First-principles data

Compound	Symmetry	Functional	Result	measured
Ga2SiO4F2	Pnma	Boltzmann equation in r2SCAN	wave-like tunneling fraction of the lattice thermal conductivity at 300 K from the Boltzmann transport equation with r2SCAN 3.91 %; r2SCAN Boltzmann-transport lattice thermal conductivity anisotropy (highest/lowest direction) at 300 K 1.14; lattice thermal conductivity along the least conductive direction at 300 K (BTE, r2SCAN) 11.44 W m⁻¹ K⁻¹; mean relative phonon linewidth at 300 K (BTE, r2SCAN) 1.32 %; directionally averaged lattice contribution to the thermal conductivity at 300 K (DFT, r2SCAN) 12.23 W m⁻¹ K⁻¹	-
orthorhombic Ba2SiO4	Pnma	Boltzmann equation in r2SCAN	wave-like tunneling fraction of the lattice thermal conductivity at 300 K from the Boltzmann transport equation with r2SCAN 28.42 %; r2SCAN anisotropy ratio (max/min) of the lattice thermal conductivity κL at 300 K 1.25; minimum over directions of the r2SCAN lattice thermal conductivity (LTC) at 300 K 1.01 W m⁻¹ K⁻¹; mean fractional phonon linewidth ⟨Γ/ω⟩ at T = 300 K from r²SCAN 4.9 %; lattice thermal conductivity (κxx + κyy + κzz)/3 at 300 K (r2SCAN, BTE) 1.14 W m⁻¹ K⁻¹	-
AlKTe2	I4/mcm	Boltzmann equation in r2SCAN+rVV10	wave-like tunneling fraction of the lattice thermal conductivity at 300 K from the Boltzmann transport equation with r2SCAN 2.69 %; r2SCAN Boltzmann-transport lattice thermal conductivity anisotropy (highest/lowest direction) at 300 K 3.93; lattice thermal conductivity along the least conductive direction at 300 K (BTE, r2SCAN) 1.21 W m⁻¹ K⁻¹; mean relative phonon linewidth at 300 K (BTE, r2SCAN) 1.55 %; lattice thermal conductivity (κxx + κyy + κzz)/3 at 300 K (r2SCAN, BTE) 2.40 W m⁻¹ K⁻¹	-
TlBS2	R-3m	Boltzmann equation in r2SCAN+rVV10	wave-like tunneling fraction of the lattice thermal conductivity at 300 K from the Boltzmann transport equation with r2SCAN 23.00 %; r2SCAN Boltzmann-transport lattice thermal conductivity anisotropy (highest/lowest direction) at 300 K 2.93; lattice thermal conductivity along the least conductive direction at 300 K (BTE, r2SCAN) 0.46 W m⁻¹ K⁻¹; mean relative phonon linewidth at 300 K (BTE, r2SCAN) 2.70 %; r²SCAN+rVV10 κl,avg at T = 300 K 1 W m⁻¹ K⁻¹	-
ThLa2Se5	Pnma	Boltzmann equation in r2SCAN	wave-like tunneling fraction of the lattice thermal conductivity at 300 K from the Boltzmann transport equation with r2SCAN 14.20 %; r2SCAN Boltzmann-transport lattice thermal conductivity anisotropy (highest/lowest direction) at 300 K 1.24; lattice thermal conductivity along the least conductive direction at 300 K (BTE, r2SCAN) 1.40 W m⁻¹ K⁻¹; mean relative phonon linewidth at 300 K (BTE, r2SCAN) 1.58 %; directionally averaged lattice contribution to the thermal conductivity at 300 K (DFT, r2SCAN) 1.58 W m⁻¹ K⁻¹	-
SnMg2GeP4	I-4	Boltzmann equation in r2SCAN+rVV10	wave-like tunneling fraction of the lattice thermal conductivity at 300 K from the Boltzmann transport equation with r2SCAN 0.60 %; lattice thermal conductivity anisotropy κ_max/κ_min at 300 K (dispersion-corrected r2SCAN) 1.09; smallest principal value of the lattice thermal conductivity tensor at 300 K from r²SCAN with van der Waals interactions 16.93 W m⁻¹ K⁻¹; mean phonon Γ/ω (r2SCAN+vdW, 300 K) 0.8 %; lattice thermal conductivity (κxx + κyy + κzz)/3 at 300 K (r2SCAN, BTE) 17.42 W m⁻¹ K⁻¹	-
ordered Bi2Te1.5S1.5	R3m	Boltzmann equation in r2SCAN+rVV10	wave-like tunneling fraction of the lattice thermal conductivity at 300 K from the Boltzmann transport equation with r2SCAN 12.22 %; mean relative phonon linewidth at 300 K (BTE, r2SCAN) 4.32 %; lattice thermal conductivity (κxx + κyy + κzz)/3 at 300 K (r2SCAN, BTE) 1.60 W m⁻¹ K⁻¹	-
InMgAgS3	Cm	Boltzmann equation in r2SCAN+rVV10	wave-like tunneling fraction of the lattice thermal conductivity at 300 K from the Boltzmann transport equation with r2SCAN 6.15 %; r2SCAN Boltzmann-transport lattice thermal conductivity anisotropy (highest/lowest direction) at 300 K 2.11; lattice thermal conductivity along the least conductive direction at 300 K (BTE, r2SCAN) 1.15 W m⁻¹ K⁻¹; mean relative phonon linewidth at 300 K (BTE, r2SCAN) 3.57 %; lattice thermal conductivity (κxx + κyy + κzz)/3 at 300 K (r2SCAN, BTE) 1.67 W m⁻¹ K⁻¹; average κ_lat (r2SCAN+vdW, 300 K, grain size 20 nm) 0.864 W m⁻¹ K⁻¹	-
Ba3WN4	Pbca	Boltzmann equation in r2SCAN	wave-like tunneling fraction of the lattice thermal conductivity at 300 K from the Boltzmann transport equation with r2SCAN 24.35 %; mean relative phonon linewidth at 300 K (BTE, r2SCAN) 2.92 %	-
yttrium carbodiimide	R-3c	Boltzmann equation in r2SCAN	wave-like tunneling fraction of the lattice thermal conductivity at 300 K from the Boltzmann transport equation with r2SCAN 11.56 %; r2SCAN Boltzmann-transport lattice thermal conductivity anisotropy (highest/lowest direction) at 300 K 1.59; lattice thermal conductivity along the least conductive direction at 300 K (BTE, r2SCAN) 2.46 W m⁻¹ K⁻¹; mean relative phonon linewidth at 300 K (BTE, r2SCAN) 3.28 %; directionally averaged lattice contribution to the thermal conductivity at 300 K (DFT, r2SCAN) 2.95 W m⁻¹ K⁻¹	-
YLa3O6	Ia-3	Boltzmann equation in r2SCAN	wave-like tunneling fraction of the lattice thermal conductivity at 300 K from the Boltzmann transport equation with r2SCAN 9.61 %; r2SCAN Boltzmann-transport lattice thermal conductivity anisotropy (highest/lowest direction) at 300 K 1.00; lattice thermal conductivity along the least conductive direction at 300 K (BTE, r2SCAN) 6.42 W m⁻¹ K⁻¹; mean fractional phonon linewidth ⟨Γ/ω⟩ at T = 300 K from r²SCAN 2.1 %; lattice thermal conductivity (κxx + κyy + κzz)/3 at 300 K (r2SCAN, BTE) 6.42 W m⁻¹ K⁻¹	-
magnesium tetraboride	Pnma	Boltzmann equation in r2SCAN	wave-like tunneling fraction of the lattice thermal conductivity at 300 K from the Boltzmann transport equation with r2SCAN 4.35 %; r2SCAN Boltzmann-transport lattice thermal conductivity anisotropy (highest/lowest direction) at 300 K 1.68; lattice thermal conductivity along the least conductive direction at 300 K (BTE, r2SCAN) 10.03 W m⁻¹ K⁻¹; mean relative phonon linewidth at 300 K (BTE, r2SCAN) 1.12 %; directionally averaged lattice contribution to the thermal conductivity at 300 K (DFT, r2SCAN) 13.0 W m⁻¹ K⁻¹	-
2H-WSe2	P63/mmc	Boltzmann equation in r2SCAN+D4	wave-like tunneling fraction of the lattice thermal conductivity at 300 K from the Boltzmann transport equation with r2SCAN 0.09 %; lattice thermal conductivity (κxx + κyy + κzz)/3 at 300 K (r2SCAN, BTE) 38.82 W m⁻¹ K⁻¹; mean phonon Γ/ω (r2SCAN+vdW, 300 K) 0.2 %; lattice thermal conductivity along the least conductive direction at 300 K (BTE, r2SCAN) 2.24 W m⁻¹ K⁻¹; lattice thermal conductivity anisotropy κ_max/κ_min at 300 K (dispersion-corrected r2SCAN) 25.5	thermal conductivity = 40 W/(m K) (in the basal plane, 295 K, time-domain thermoreflectance)
InCuTeS	I2_12_12_1	Boltzmann equation in r2SCAN+rVV10	wave-like tunneling fraction of the lattice thermal conductivity at 300 K from the Boltzmann transport equation with r2SCAN 1.45 %; r2SCAN Boltzmann-transport lattice thermal conductivity anisotropy (highest/lowest direction) at 300 K 1.33; lattice thermal conductivity along the least conductive direction at 300 K (BTE, r2SCAN) 4.57 W m⁻¹ K⁻¹; mean relative phonon linewidth at 300 K (BTE, r2SCAN) 1.88 %; r²SCAN+rVV10 κl,avg at T = 300 K 5.48 W m⁻¹ K⁻¹	-
HfBaSi3O9	P-6c2	Boltzmann equation in r2SCAN	wave-like tunneling fraction of the lattice thermal conductivity at 300 K from the Boltzmann transport equation with r2SCAN 11.00 %; r2SCAN Boltzmann-transport lattice thermal conductivity anisotropy (highest/lowest direction) at 300 K 1.57; lattice thermal conductivity along the least conductive direction at 300 K (BTE, r2SCAN) 2.36 W m⁻¹ K⁻¹; mean fractional phonon linewidth ⟨Γ/ω⟩ at T = 300 K from r²SCAN 1.8 %; lattice thermal conductivity (κxx + κyy + κzz)/3 at 300 K (r2SCAN, BTE) 2.81 W m⁻¹ K⁻¹	-
zinc-blende ZnS	-	Boltzmann equation in r2SCAN+rVV10	wave-like tunneling fraction of the lattice thermal conductivity at 300 K from the Boltzmann transport equation with r2SCAN 1.15 %; r2SCAN Boltzmann-transport lattice thermal conductivity anisotropy (highest/lowest direction) at 300 K 1.00; lattice thermal conductivity along the least conductive direction at 300 K (BTE, r2SCAN) 38.64 W m⁻¹ K⁻¹; mean relative phonon linewidth at 300 K (BTE, r2SCAN) 1.53 %; lattice thermal conductivity (κxx + κyy + κzz)/3 at 300 K (r2SCAN, BTE) 38.64 W m⁻¹ K⁻¹	thermal conductivity = 0.27 W/(cm K) (cubic, 300 K)
barium digermanate	Cmce	Boltzmann equation in r2SCAN	wave-like tunneling fraction of the lattice thermal conductivity at 300 K from the Boltzmann transport equation with r2SCAN 6.64 %; minimum over directions of the r2SCAN lattice thermal conductivity (LTC) at 300 K 2.49 W m⁻¹ K⁻¹; mean relative phonon linewidth at 300 K (BTE, r2SCAN) 1.74 %; lattice thermal conductivity (κxx + κyy + κzz)/3 at 300 K (r2SCAN, BTE) 4.80 W m⁻¹ K⁻¹	-
BaGeSi3O9	P-6c2	Boltzmann equation in r2SCAN	wave-like tunneling fraction of the lattice thermal conductivity at 300 K from the Boltzmann transport equation with r2SCAN 11.00 %; r2SCAN Boltzmann-transport lattice thermal conductivity anisotropy (highest/lowest direction) at 300 K 2.11; lattice thermal conductivity along the least conductive direction at 300 K (BTE, r2SCAN) 3.18 W m⁻¹ K⁻¹; mean fractional phonon linewidth ⟨Γ/ω⟩ at T = 300 K from r²SCAN 1.5 %; lattice thermal conductivity (κxx + κyy + κzz)/3 at 300 K (r2SCAN, BTE) 4.36 W m⁻¹ K⁻¹	-
YScSe3	Cmcm	Boltzmann equation in r2SCAN+rVV10	wave-like tunneling fraction of the lattice thermal conductivity at 300 K from the Boltzmann transport equation with r2SCAN 8.22 %; r2SCAN Boltzmann-transport lattice thermal conductivity anisotropy (highest/lowest direction) at 300 K 1.91; lattice thermal conductivity along the least conductive direction at 300 K (BTE, r2SCAN) 1.85 W m⁻¹ K⁻¹; mean relative phonon linewidth at 300 K (BTE, r2SCAN) 1.98 %; lattice thermal conductivity (κxx + κyy + κzz)/3 at 300 K (r2SCAN, BTE) 2.43 W m⁻¹ K⁻¹	-
AlSiCN	P3m1	Boltzmann equation in r2SCAN+rVV10	wave-like tunneling fraction of the lattice thermal conductivity at 300 K from the Boltzmann transport equation with r2SCAN 0.02 %; r2SCAN Boltzmann-transport lattice thermal conductivity anisotropy (highest/lowest direction) at 300 K 1.45; lattice thermal conductivity along the least conductive direction at 300 K (BTE, r2SCAN) 237.84 W m⁻¹ K⁻¹; mean relative phonon linewidth at 300 K (BTE, r2SCAN) 0.18 %; lattice thermal conductivity (κxx + κyy + κzz)/3 at 300 K (r2SCAN, BTE) 309.40 W m⁻¹ K⁻¹	-
TaGaSrO5	C2/c	Boltzmann equation in r2SCAN	wave-like tunneling fraction of the lattice thermal conductivity at 300 K from the Boltzmann transport equation with r2SCAN 10.30 %; r2SCAN anisotropy ratio (max/min) of the lattice thermal conductivity κL at 300 K 1.77; minimum over directions of the r2SCAN lattice thermal conductivity (LTC) at 300 K 3.13 W m⁻¹ K⁻¹; mean fractional phonon linewidth ⟨Γ/ω⟩ at T = 300 K from r²SCAN 2.6 %; lattice thermal conductivity (κxx + κyy + κzz)/3 at 300 K (r2SCAN, BTE) 4.16 W m⁻¹ K⁻¹	-
In2SiTe	I-42d	Boltzmann equation in r2SCAN+rVV10	wave-like tunneling fraction of the lattice thermal conductivity at 300 K from the Boltzmann transport equation with r2SCAN 1.22 %; r2SCAN Boltzmann-transport lattice thermal conductivity anisotropy (highest/lowest direction) at 300 K 1.20; lattice thermal conductivity along the least conductive direction at 300 K (BTE, r2SCAN) 5.44 W m⁻¹ K⁻¹; mean relative phonon linewidth at 300 K (BTE, r2SCAN) 0.75 %; lattice thermal conductivity (κxx + κyy + κzz)/3 at 300 K (r2SCAN, BTE) 6.18 W m⁻¹ K⁻¹	-
CaCo2O4	Pnma	Boltzmann equation in r2SCAN	wave-like tunneling fraction of the lattice thermal conductivity at 300 K from the Boltzmann transport equation with r2SCAN 1.51 %; r2SCAN Boltzmann-transport lattice thermal conductivity anisotropy (highest/lowest direction) at 300 K 2.71; lattice thermal conductivity along the least conductive direction at 300 K (BTE, r2SCAN) 18.25 W m⁻¹ K⁻¹; mean relative phonon linewidth at 300 K (BTE, r2SCAN) 0.56 %; lattice thermal conductivity (κxx + κyy + κzz)/3 at 300 K (r2SCAN, BTE) 28.99 W m⁻¹ K⁻¹	-
LiSiBO4	I-4	Boltzmann equation in r2SCAN	wave-like tunneling fraction of the lattice thermal conductivity at 300 K from the Boltzmann transport equation with r2SCAN 0.78 %; r2SCAN Boltzmann-transport lattice thermal conductivity anisotropy (highest/lowest direction) at 300 K 1.05; lattice thermal conductivity along the least conductive direction at 300 K (BTE, r2SCAN) 27.01 W m⁻¹ K⁻¹; mean relative phonon linewidth at 300 K (BTE, r2SCAN) 0.83 %; directionally averaged lattice contribution to the thermal conductivity at 300 K (DFT, r2SCAN) 27.96 W m⁻¹ K⁻¹	-
GaCdON	Pmc2_1	Boltzmann equation in r2SCAN	wave-like tunneling fraction of the lattice thermal conductivity at 300 K from the Boltzmann transport equation with r2SCAN 0.48 %; mean relative phonon linewidth at 300 K (BTE, r2SCAN) 1.09 %	-
CaInON	Pca21	Boltzmann equation in r2SCAN	wave-like tunneling fraction of the lattice thermal conductivity at 300 K from the Boltzmann transport equation with r2SCAN 1.55 %; r2SCAN Boltzmann-transport lattice thermal conductivity anisotropy (highest/lowest direction) at 300 K 1.79; lattice thermal conductivity along the least conductive direction at 300 K (BTE, r2SCAN) 11.79 W m⁻¹ K⁻¹; mean relative phonon linewidth at 300 K (BTE, r2SCAN) 0.82 %; directionally averaged lattice contribution to the thermal conductivity at 300 K (DFT, r2SCAN) 16.3 W m⁻¹ K⁻¹	-
TiLa2O5	Pnma	Boltzmann equation in r2SCAN	wave-like tunneling fraction of the lattice thermal conductivity at 300 K from the Boltzmann transport equation with r2SCAN 20.32 %; r2SCAN anisotropy ratio (max/min) of the lattice thermal conductivity κL at 300 K 2.28; minimum over directions of the r2SCAN lattice thermal conductivity (LTC) at 300 K 1.91 W m⁻¹ K⁻¹; mean fractional phonon linewidth ⟨Γ/ω⟩ at T = 300 K from r²SCAN 4.5 %; lattice thermal conductivity (κxx + κyy + κzz)/3 at 300 K (r2SCAN, BTE) 2.78 W m⁻¹ K⁻¹	-
PbBe2GeAs4	I-4	Boltzmann equation in r2SCAN	wave-like tunneling fraction of the lattice thermal conductivity at 300 K from the Boltzmann transport equation with r2SCAN 0.26 %; r2SCAN Boltzmann-transport lattice thermal conductivity anisotropy (highest/lowest direction) at 300 K 1.23; lattice thermal conductivity along the least conductive direction at 300 K (BTE, r2SCAN) 16.76 W m⁻¹ K⁻¹; mean relative phonon linewidth at 300 K (BTE, r2SCAN) 0.41 %; lattice thermal conductivity (κxx + κyy + κzz)/3 at 300 K (r2SCAN, BTE) 19.38 W m⁻¹ K⁻¹	-
La3ScS6	R-3	Boltzmann equation in r2SCAN+rVV10	wave-like tunneling fraction of the lattice thermal conductivity at 300 K from the Boltzmann transport equation with r2SCAN 7.75 %; r2SCAN Boltzmann-transport lattice thermal conductivity anisotropy (highest/lowest direction) at 300 K 1.44; lattice thermal conductivity along the least conductive direction at 300 K (BTE, r2SCAN) 2.12 W m⁻¹ K⁻¹; mean relative phonon linewidth at 300 K (BTE, r2SCAN) 1.71 %; r²SCAN+rVV10 κl,avg at T = 300 K 2.74 W m⁻¹ K⁻¹	-
SnMgCu2Te4	I-42m	Boltzmann equation in r2SCAN	wave-like tunneling fraction of the lattice thermal conductivity at 300 K from the Boltzmann transport equation with r2SCAN 1.20 %; r2SCAN Boltzmann-transport lattice thermal conductivity anisotropy (highest/lowest direction) at 300 K 1.20; lattice thermal conductivity along the least conductive direction at 300 K (BTE, r2SCAN) 5.34 W m⁻¹ K⁻¹; mean relative phonon linewidth at 300 K (BTE, r2SCAN) 1.56 %; lattice thermal conductivity (κxx + κyy + κzz)/3 at 300 K (r2SCAN, BTE) 6.04 W m⁻¹ K⁻¹; mean phonon thermal conductivity κph at 300 K and 20 nm grain size calculated with the r2SCAN functional 1.49 W m⁻¹ K⁻¹	-
MoO5P	P4/n	Boltzmann equation in r2SCAN+rVV10	wave-like tunneling fraction of the lattice thermal conductivity at 300 K from the Boltzmann transport equation with r2SCAN 2.01 %; mean phonon Γ/ω (r2SCAN+vdW, 300 K) 1.1 %	-
Al2SiTe	I-42d	Boltzmann equation in r2SCAN+rVV10	wave-like tunneling fraction of the lattice thermal conductivity at 300 K from the Boltzmann transport equation with r2SCAN 0.69 %; r2SCAN Boltzmann-transport lattice thermal conductivity anisotropy (highest/lowest direction) at 300 K 1.11; lattice thermal conductivity along the least conductive direction at 300 K (BTE, r2SCAN) 14.97 W m⁻¹ K⁻¹; mean relative phonon linewidth at 300 K (BTE, r2SCAN) 0.69 %; lattice thermal conductivity (κxx + κyy + κzz)/3 at 300 K (r2SCAN, BTE) 16.09 W m⁻¹ K⁻¹	-